DFT results

crystal	space group	system	experiment	method	remark	result
V2MoO8	Cmm2	+0.75% uniaxial strain along [100]	-	evGW0@PBEsol	doubtful: differences from other cells or methods may come from unequal k-meshes, smearings or other settings	calculated lowest direct bandgap 2.890 eV
Pb2CGe	R3m	-1.5% uniaxial strain along [0001]	-	DFT (r2SCAN)	-	density of electronic states g(E) within roughly 0.2 eV on either side of the Fermi level 0.208 states/eV per atom; avg. Fermi velocity vF 5.473 10⁵ m/s; ΔE vs. the undeformed cell 1.782 meV atom⁻¹; uniaxial stress (tension positive) -1.451 GPa
UO2H2	R-3m	-	-	DD-RSH-CAM	-	calculated lowest direct bandgap 5.429 eV
TiNb2Ga3	Cmmm	on the lattice of TiV2Ga3	-	hybrid DFT (HSE06)	-	Debye temperature derived from elastic moduli 465.2 K
CoPd7	Fm-3m	-	-	DFT-PBEsol	-	lowest zone-center optical phonon frequency (negative if imaginary) 78.72 1/cm
FeBr3	R-3	at 2 GPa	FeBr3 (R-3) at ambient pressure: ordered moment = 4.9 μB (single crystal, for Fe, 4.8 K, single-crystal neutron diffraction)	r2SCAN+rVV10+SOC	-	largest local spin magnetic moment μ_spin 3.858 μB; magnitude of the largest atomic orbital magnetic moment 0.063 μB
cubic perovskite CaVO3	-	-	-	LDA+U	-	density of electronic states g(E) within roughly 0.2 eV on either side of the Fermi level 0.255 states/eV per atom; spin polarisation of the electronic states near the Fermi level 99.95 %; largest local spin magnetic moment μ_spin 1.036 μB
Cd3ZnSe2Te2	R3m	-	-	DFT (r2SCAN)	-	cell volume per atom 30.3 Å³/atom